Calculated properties

r2SCAN, Reuss's bound at 300 K run on WC-type VN (P-6m2) finished: r2SCAN Reuss-averaged bulk modulus at room temperature = 341.5 GPa; vs measured: VN (Fm-3m): bulk modulus = 267.7 GPa (film, from elastic constants measured by line-focus acoustic microscopy)
r2SCAN, Reuss's bound at 300 K run on HfSiO4 (hafnium silicate) (I4_1/amd) finished: r2SCAN Reuss-averaged bulk modulus at room temperature = 229.1 GPa